Simulation summary

Calculations on monoclinic Fe6NbPb4O16 [C2] with PBE+U yield a lattice parameter a of 14.13 Å, a unit-cell edge length b of 10.09 Å, a unit cell dimension c of 10.03 Å and a β (conventional cell) of 134.6 deg.
Calculations on cubic AuGa3 [Pm-3n] (at a pressure of 10 GPa) with r²SCAN yield a lattice parameter a of 5.032 Å, a calculated density of 10.59 g cm⁻³, an average nearest-neighbor distance ⟨dNN⟩ of 2.590 Å, a shortest bond length from Au to its first coordination sphere of 2.813 Å, a maximum first-shell Au–neighbour separation r_max of 2.813 Å and a volume change of -9.766 %.
Calculations on trigonal HgCdSe2 [P3m1] with GGA-PBEsol yield a lattice parameter a of 4.329 Å, a unit cell dimension c of 7.062 Å, a calculated density of 6.822 g cm⁻³, an average nearest-neighbor distance ⟨dNN⟩ of 2.647 Å, a shortest bond length from Cd to its first coordination sphere of 2.641 Å and a maximum first-shell Cd–neighbour separation r_max of 2.650 Å.
Calculations on rhombohedral ScBiAl2O6 [R3] ((0001) in-plane biaxial strain of +2%) with GGA-PBE yield a lattice parameter a of 5.378 Å, a unit cell dimension c of 13.22 Å, a calculated density of 6.077 g cm⁻³, an average nearest-neighbor distance ⟨dNN⟩ of 1.994 Å, a shortest bond length from O to its first coordination sphere of 1.908 Å and a maximum first-shell O–neighbour separation r_max of 2.372 Å.
Measurements on Ge2Sb2Te5 (P-3m1) find a = 4.22, c = 17.17 Å (HCP) and a density of 6.35 g/cm³ (trigonal, single crystal, X-ray density). With rev-vdW-DF2, we obtain for hexagonal Ge2Sb2Te5 [P-3m1] a lattice parameter a of 4.276 Å, a unit cell dimension c of 17.14 Å, a calculated density of 6.284 g cm⁻³, an average nearest-neighbor distance ⟨dNN⟩ of 3.002 Å, a shortest bond length from Ge to its first coordination sphere of 2.987 Å and a maximum first-shell Ge–neighbour separation r_max of 3.010 Å.
With GGA-PBE, we obtain for ScNbNi2 [Pm] (+1.5% uniaxial strain along [001]) a lattice parameter a of 3.055 Å, a unit-cell edge length b of 4.129 Å, a unit cell dimension c of 5.162 Å, a calculated density of 6.880 g cm⁻³, an average nearest-neighbor distance ⟨dNN⟩ of 2.613 Å and a shortest bond length from Ni to its first coordination sphere of 2.605 Å.
In experiments on Ba2FeWO6 (Fm-3m), a = 8.135 Å (diffraction). With GGA-PBEsol, we obtain for Ba2FeWO6 [Fm-3m] a lattice parameter a of 8.077 Å, a calculated density of 7.694 g cm⁻³ and an average nearest-neighbor distance ⟨dNN⟩ of 2.143 Å.
Calculations on orthorhombic V2W2CN3 [Pmm2] ((001) in-plane biaxial strain of +1%) with GGA-PBEsol yield a lattice parameter a of 2.778 Å, a unit-cell edge length b of 2.847 Å, a unit cell dimension c of 9.616 Å, a calculated density of 11.43 g cm⁻³, an average nearest-neighbor distance ⟨dNN⟩ of 2.113 Å and a shortest bond length from W to its first coordination sphere of 2.101 Å.
Measurements on MgSnO3 (ilmenite, R-3) at ambient pressure find a = 5.25, c = 14.09 Å (X-ray diffraction). With r²SCAN, we obtain for ilmenite MgSnO3 (at a pressure of 2.5 GPa) a lattice parameter a of 5.245 Å, a unit cell dimension c of 13.99 Å, a calculated density of 5.709 g cm⁻³, an average nearest-neighbor distance ⟨dNN⟩ of 2.032 Å and an avg. NN distance at the Sn site (6 neighbors) of 2.079 Å.
With GGA-PBEsol, we obtain for orthorhombic Cs2Sn2Br3I3 [Cmmm] (-0.5% [100] uniaxial strain) a lattice parameter a of 11.90 Å, a unit-cell edge length b of 12.36 Å, a unit cell dimension c of 5.740 Å, a calculated density of 4.421 g cm⁻³, an average nearest-neighbor distance ⟨dNN⟩ of 3.130 Å and a shortest bond length from Cs to its first coordination sphere of 3.833 Å.
With GGA-PBEsol, we obtain for Ba2CeMoS6 [P4/mmm] a lattice parameter a of 5.019 Å, a unit cell dimension c of 9.970 Å, a calculated density of 4.648 g cm⁻³ and an average nearest-neighbor distance ⟨dNN⟩ of 2.646 Å.
Calculations on monoclinic Ti4S7Te [Pm] ((001) in-plane biaxial strain of +2%) with PBE+D3(BJ) yield a lattice parameter a of 5.926 Å, a unit-cell edge length b of 3.359 Å, a unit cell dimension c of 11.92 Å, a calculated density of 3.804 g cm⁻³, an average nearest-neighbor distance ⟨dNN⟩ of 2.432 Å and a shortest bond length from Ti to its first coordination sphere of 2.352 Å.